Ni3Sn in P63/mmc, (0001) surface, 10.5 Å film
functional: DFT (r2SCAN)
calculated band gap: 0.00 eV
expt.: bulk Ni3Sn (P63/mmc): band gap = 0 eV (metallic, no gap)

GaInPSb in #160, (11-20)-oriented surface, film thickness 4.3 Å
functional: DFT (PBE)
calculated band gap: 1.53 eV